First-principles data

SnSi4C5 in #156, +4.5% uniaxial deformation along [11-20] by GW (G₀W₀@PBE) -> theoretical smallest direct gap 3.322 eV
monoclinic Ag2CO3, biaxial ε∥ = +1.5%, (100) plane by DFT (PBE) -> theoretical smallest direct gap 1.207 eV
GaAl2BAs4 in #8, +0.8% uniaxial deformation along [100] by GLLB-SC -> theoretical smallest direct gap 0.629 eV
Li7BiO6 in #146 by HSE06@PBE -> theoretical smallest direct gap 3.835 eV
PbSb2O6-type CaSb2O6 in #162 by RPBE -> theoretical smallest direct gap 2.416 eV
AlGa3SbP3 in R3m by DFT (PBEsol) -> theoretical smallest direct gap 0.438 eV
CuGaCl4 in #65 by MS2 -> theoretical smallest direct gap 0.362 eV
PtZrSnSe6, nanosheet by WC -> theoretical smallest direct gap 1.022 eV
InAlSe3 in #12 by HSE06@PBE -> theoretical smallest direct gap 0.863 eV
cubic SrHfO3 in Pm-3m by DFT (r2SCAN) -> theoretical smallest direct gap 4.655 eV; vs lab value: SrHfO3 (Pnma): band gap 6.1 eV (film, spectroscopic ellipsometry)
PbH2 in #62 by DFT (PBEsol) -> theoretical smallest direct gap 0.921 eV
Cs2PbO3 in #63 by DFT (PBEsol) -> theoretical smallest direct gap 1.563 eV
1T-HfS2 in P-3m1 by hybrid DFT (HSE06) -> theoretical smallest direct gap 2.691 eV
Na3Y3Se5S in Cm by rSCAN -> theoretical smallest direct gap 2.756 eV
GeS2 in #72, biaxial ε∥ = -2.4%, (001) plane by HSE06+D3(BJ) -> theoretical smallest direct gap 3.151 eV
w-AlN, biaxial ε∥ = -1.6%, (0001) plane by hybrid DFT (HSE06) -> theoretical smallest direct gap 6.101 eV; vs lab value: unstrained AlN (2H, P63mc): band gap 6.2 eV (300 K)
GeCO4 in #5, P = 5 GPa by DFT (LDA) (remark: doubtful: it relaxed to a cell whose proportions differ from the given one's by over 8%) -> theoretical smallest direct gap 3.854 eV
BaSrTi2O6 in I4mm, +1.8% shear strain between [100] and [001] by DFT (PBEsol) (remark: doubtful: the cells may differ in a second way, such as a distortion that only some of them made, so their differences needn't come from the stated change) -> theoretical smallest direct gap 1.959 eV; vs lab value: BaSrTi2O6 (alloy, Pm-3m): smallest direct gap 3.96 eV (film, optical transmittance)
Bi2Sb2S3Te3 in #160 by hybrid DFT (HSE06) -> theoretical smallest direct gap 0.618 eV
CsGeI2Br in #47 by GW (G₀W₀@PBE) -> theoretical smallest direct gap 2.623 eV
Ge2SiP3, nanosheet by HSE06@PBE -> theoretical smallest direct gap 2.461 eV
ZrSiO4 in #216 by HSE06@PBE -> theoretical smallest direct gap 6.463 eV
PbSi3C4 in #156 by r2SCAN0 -> theoretical smallest direct gap 2.731 eV
rutile SnO2 in P42/mnm, +1.2% shear strain between [001] and [100] by GW (G₀W₀@PBE) -> theoretical smallest direct gap 2.276 eV; vs lab value: unstrained SnO2 (P42/mnm): band gap 3.6 eV (0 K)